SnHfPb2O6 (Pmm2, No. 25)
functional: vdW-DF-cx
atomic volume: 14.2 A^3/atom

Co2Si (dicobalt silicide) (P63/mmc, No. 194), at 16 GPa
functional: DFT (PBEsol)
atomic volume: 9.7 A^3/atom
lab value: Co2Si (Pnma) at ambient pressure: volume = 10.89 Å³/atom (diffraction)

TaBiF8 (Cmmm, No. 65), at 1.5 GPa
functional: vdW-DF-cx
atomic volume: 13.4 A^3/atom

TiHfPb2O6 (Pmm2, No. 25)
functional: DFT (PBE)
cell length a: 4.054 Å
cell length b: 8.012 Å
unit cell dimension c: 4.287 Å
crystal density: 8.786 g/cm³
mean NN distance: 2.054 Å
shortest Ti–neighbor distance in the first coordination shell: 1.765 Å

ReRh (P4/mmm), +1% uniaxial strain along [110]
functional: DFT-LDA
N(E) within ~0.2 eV of E_F: 0.979 states/eV per atom
average Fermi velocity: 5.003 10⁵ m/s

InPd2Sb (P4/mmm, No. 123)
functional: PET-OMat-S (machine-learned potential)
G_VRH: 13.48 GPa
VRH Young's modulus: 38.76 GPa
elastic stiffness coefficient c11: 129.9 GPa
elastic stiffness coefficient c12: 87.16 GPa
elastic stiffness coefficient c13: 97.24 GPa
elastic stiffness coefficient c33: 114.8 GPa

PbTiO3 (lead(II) titanate) (Amm2, No. 38)
functional: DFT-LDA
enthalpy of formation: -2.62 eV/atom
lab value: PbTiO3 (macedonite, P4mm): formation enthalpy = -1198.7 kJ/mol, or -2.4847 eV/atom (298.15 K)

Sr2RuSnO6 (I4/m)
functional: DFT (PBE)
N(E) within ~0.2 eV of E_F: 0.389 states/eV per atom
spin polarization around the Fermi energy: -99.78 %
largest local spin magnetic moment μ_spin: 1.077 μ_B

SnZrSi2O8 (Immm, No. 71), -1.5% biaxial strain in the (001) plane
functional: CHGNet 0.3.0 (machine-learned potential)
atomic volume: 10.1 A^3/atom

CrNbC (P3m1, No. 156)
functional: DFT (PBE)
atomic volume: 12.0 A^3/atom

Ge3C (R3m, No. 160)
functional: PET-OMat-S (machine-learned potential)
G_VRH: 46.19 GPa
VRH Young's modulus: 116.6 GPa
elastic stiffness coefficient c11: 131.3 GPa
elastic stiffness coefficient c12: 44.11 GPa
elastic stiffness coefficient c13: 53.40 GPa
elastic stiffness coefficient c33: 181.4 GPa

Ti3VSi4 (Pmmm)
functional: DFT (PBEsol)
d_max from Si to its first coordination shell: 2.839 Å

MgBeS4 (P21/c)
functional: r2SCAN meta-GGA
remark: doubtful: it includes the strain energy of another functional's geometry
enthalpy of formation: -0.79 eV/atom

InBr (Cmcm), +2% uniaxial strain along [100]
functional: r²SCAN+rVV10
energy difference ΔE with respect to the unstrained lattice: 0.475 meV per atom
axial stress under uniaxial loading (tensile positive): 0.261 GPa

Ca4Te3Se (Pm-3m, No. 221)
functional: mBJ
computed E_gap: 2.15 eV

Na2CuBr3 (P-3m1)
functional: GW (G0W0 from PBE)
computed E_gap: 2.89 eV

Rb2Se3 (Cmc21), -0.75% uniaxial strain along [010]
functional: vdW-DF-C09
computed E_gap: 0.55 eV

SnSi6C7 (I-4m2), +2% biaxial strain in the (001) plane
functional: PET-OMat-S (machine-learned potential)
atomic volume: 11.5 A^3/atom

Hf3N2 (R3m, No. 160)
functional: r2SCAN meta-GGA
N(E) within ~0.2 eV of E_F: 0.516 states/eV per atom

pyrite cobalt disulphide
functional: DFT (PBEsol)
atomic volume: 13.1 A^3/atom
lab value: volume = 14.16 Å³/atom (295 K, diffraction)

Sn2VS3Se3 (P3m1, No. 156), -3% biaxial strain in the (0001) plane, other dimensions held
functional: PBE+D3(BJ)
N(E) within ~0.2 eV of E_F: 0.203 states/eV per atom
spin polarization around the Fermi energy: 48.00 %
largest local spin magnetic moment μ_spin: 1.114 μ_B
energy difference ΔE with respect to the unstrained lattice: 20.40 meV per atom
avg. in-plane stress (+ = tension): -5.187 GPa

Cu3Co (Pmmm, No. 47)
functional: SevenNet-l3i5 (machine-learned potential)
enthalpy of formation: 0.09 eV/atom

Ga4Ag3 (I4/mmm, No. 139)
functional: r2SCAN meta-GGA
N(E) within ~0.2 eV of E_F: 0.270 states/eV per atom

NiPtGeSi (P21/m, No. 11), -1.5% uniaxial strain along [010]
functional: r2SCAN meta-GGA
cell length a: 5.358 Å
cell length b: 3.491 Å
unit cell dimension c: 6.068 Å
crystal density: 10.37 g/cm³
mean NN distance: 2.363 Å
shortest Pt–neighbor distance in the first coordination shell: 2.419 Å

LuGe2TaO6 (Fm-3m, No. 225)
functional: DFT (PBE)
electron effective mass m*: 0.28 m_0

HfTaC2 (P4/mmm, No. 123), on the lattice of TaNbC2
functional: DFT (PBEsol)
mean NN distance: 2.223 Å
mean bond length between the Hf site and its 6 nearest neighbours: 2.223 Å

Pb2ZrTiO6 (Pmm2), +1% biaxial strain in the (001) plane, other dimensions held
functional: MACE-MPA-0 (machine-learned potential)
remark: doubtful: it relaxed to a cell whose proportions differ from the given one's by over 8%
energy difference ΔE with respect to the unstrained lattice: 2.280 meV per atom
avg. in-plane stress (+ = tension): 2.430 GPa

CoAlTeSe (P3m1, No. 156)
functional: PET-OMat-S (machine-learned potential)
softest optical mode frequency at q = 0 (negative if unstable): 73.59 1/cm

WTi (Cmmm, No. 65), +1.6% biaxial strain in the (010) plane
functional: MACE-MPA-0 (machine-learned potential)
energy difference ΔE with respect to the unstrained lattice: 6.115 meV per atom
avg. in-plane stress (+ = tension): 3.732 GPa

Cr2S3O9 (P63/m, No. 176)
functional: r2SCAN meta-GGA
largest local spin magnetic moment μ_spin: 2.890 μ_B

AgP2 (silver diphosphide) (P21/c, No. 14), +1% biaxial strain in the (001) plane
functional: HSE06@PBE
computed direct band gap: 1.279 eV

L10 iron platinum
functional: PET-OMat-S (machine-learned potential)
enthalpy of formation: -0.24 eV/atom
lab value: formation enthalpy = -45.9 kJ/mol (give or take 0.02)